In experiments on Pb2BiVO6 (Pc), the volume is 16.36 Å³/atom (diffraction). With DFT-PBE, we obtain for Pb2BiVO6 (#123) (remark: not the ground state) an atomic volume of 15.0 Å³ per atom. Calculations on a 2D sheet of NbMoTe4 (+1% biaxial strain in its plane) with DFT-PBEsol yield a nearest-neighbor distance averaged over all atoms of 2.727 Å, an out-of-plane distance between the outermost atoms of 3.787 Å, a smallest first-neighbour distance of niobium of 2.770 Å and a maximum distance from Nb to its first-shell neighbors of 2.787 Å. With GFN1-xTB (tight binding), we obtain for Ga7P5As2 (#160) (-1.5% biaxial strain in the (10-10) plane) an atomic volume of 22.5 Å³ per atom. With DFT-PBEsol, we obtain for Al2SnO5 (#63) (-0.8% biaxial strain in the (001) plane) a maximum distance from Sn to its first-shell neighbors of 2.212 Å and an out-of-plane strain ε⊥ for the (001) orientation of 0.794 %. With GFN1-xTB (tight binding), we obtain for GaN (#194) (started as NiAs type) an energy relative to wurtzite of 429.7 meV atom⁻¹. With MACE-MPA-0 (machine-learned potential), we obtain for TiNbWC3 (#156) a bulk modulus B of 324 GPa. With MACE-MPA-0 (machine-learned potential), we obtain for Ba2ZrSnO6 (P4/mmm) (remark: without LO-TO splitting) a highest-frequency Γ mode without LO–TO splitting of 687 cm⁻¹. With r2SCAN+D3(BJ), we obtain for AlB7N8 (#8) (at 4 GPa) a unit-cell parameter a of 12.85 Å, a lattice parameter b of 2.548 Å, a lattice constant c of 8.928 Å, a mass density of 2.608 g/cm3, a nearest-neighbor distance averaged over all atoms of 1.452 Å and a smallest first-neighbour distance of boron of 1.375 Å. With DFT (LDA), we obtain for Ru6GeSi (#123) a calculated band gap Eg of 0.00 eV. With SevenNet-0 (machine-learned potential), we obtain for Mn3NiCu2Al6 (#10) an atomic volume of 12.9 Å³ per atom. Experimentally, HgSe (zinc blende, F-43m) has a hole mass of 0.78 m_e (single value). With DFT-PBE, we obtain for HgSe (#154) a harmonic mean of the directional hole effective masses of 2.431 mₑ. With DFT-PBE, we obtain for Sr2HfSnO6 (Fm-3m) (at 4 GPa) a unit-cell parameter a of 8.184 Å, a mass density of 6.887 g/cm3, a nearest-neighbor distance averaged over all atoms of 2.213 Å, a smallest first-neighbour distance of tin of 2.041 Å, a maximum distance from Sn to its first-shell neighbors of 2.041 Å and a volume strain εV of -2.456 %.